Ge2NCl, two-dimensional (2D) nanosheet, biaxially strained in plane by -1% by HSE06@PBE → calculated lowest direct bandgap 1.839 eV
thorium orthogermanate (space group I41/amd), uniaxially strained by -3% along [100] by HSE06 → calculated lowest direct bandgap 5.887 eV
NiKPS4 (space group P42/mnm), (001)-plane biaxial strain: +3%, cell clamped out of plane by HSEsol → calculated lowest direct bandgap 2.889 eV
TiHfPb2O6 (space group R3m) by PBEsol → calculated lowest direct bandgap 2.692 eV
ZnK6Se4 (space group P63mc), biaxial ε∥ = +1.5%, (0001) plane by HSE06@PBE → calculated lowest direct bandgap 2.448 eV
SiGe (space group P-6m2), -0.8% biaxial strain in the (0001) plane by GFN1-xTB (tight binding) → calculated lowest direct bandgap 1.219 eV
LuAlZrO5 (space group Amm2), at 6 GPa by r2SCAN → calculated lowest direct bandgap 4.139 eV
La2BeP2Te (space group P-6m2) by HSE06@PBE → calculated lowest direct bandgap 2.607 eV
CaFCl (space group P63/mmc), uniaxially strained by +1.5% along [1-100] by PBE+D3 → calculated lowest direct bandgap 5.545 eV
strontium titanium oxide (space group P4mm) by GW (G₀W₀@PBE) → calculated lowest direct bandgap 3.737 eV; vs experimental value: SrTiO3 (cubic perovskite, Pm-3m): smallest direct gap 3.77 eV (single crystal, 300 K, spectroscopic ellipsometry)
hexagonal tungsten silicide (space group P6222), biaxial ε∥ = -2%, (11-20) plane by HSE06 → calculated lowest direct bandgap 1.066 eV
arsenopyrite iron sulfarsenide, biaxial ε∥ = -1.5%, (001) plane by HSE06 (remark: doubtful: the k-points may have missed a band edge, or a crossing of bands) → calculated lowest direct bandgap 1.763 eV; vs experimental value: unstrained FeAsS (P21/c): band gap 0.78 eV
Sn3HfS8 (space group C2/m), biaxial ε∥ = +1.5%, (100) plane by LDA → calculated lowest direct bandgap 0.549 eV
GaIn3Te2Se2 (space group C2), uniaxially strained by -1.6% along [001] by HSE06 → calculated lowest direct bandgap 0.764 eV
table salt (space group Fm-3m), cell parameters taken from NaBr by HSE06+D3(BJ) → calculated lowest direct bandgap 5.764 eV; vs experimental value: unstrained NaCl (NaCl structure, Fm-3m): band gap 8.6 eV
InGaP2 (space group P3m1) by GW (G₀W₀@LDA) → calculated lowest direct bandgap 1.281 eV; vs experimental value: Ga0.5In0.5P (alloy, F-43m): band gap 1.9 eV (298 K, direct, random alloy (disordered Ga/In))
Tl2HgTe4 (space group I-4), cell parameters taken from HgIn2Te4 by r2SCAN → calculated lowest direct bandgap 0.173 eV
ordered Ga0.5Al0.5As (space group P3m1) by PBEsol → calculated lowest direct bandgap 0.809 eV
NaN3 (space group C2/m), at 1.5 GPa by PBEsol+D3(BJ) → calculated lowest direct bandgap 4.492 eV
HfBaO2S (space group P4/mmm) by revPBE → calculated lowest direct bandgap 2.533 eV
Sn2Ge2SeTe3 (space group Cm), +1.5% uniaxial strain along [001], other dimensions held by GLLB-SC → calculated lowest direct bandgap 0.723 eV
wurtzite cuprous iodide (space group P63mc), uniaxially strained by +1.6% along [0001] by GLLB-SC → calculated lowest direct bandgap 2.514 eV; vs experimental value: unstrained CuI (sphalerite, F-43m): band gap 2.95 eV (298 K, direct)
GeSi5 (space group C2/m) by GFN1-xTB (tight binding) → calculated lowest direct bandgap 0.181 eV
rock-salt calcia, external pressure of 4 GPa by PBE → calculated lowest direct bandgap 4.018 eV; vs experimental value: CaO (Fm-3m) at ambient pressure: smallest direct gap 7.08 eV (assigned to Γ though others put the least direct gap at X, at an unstated temperature)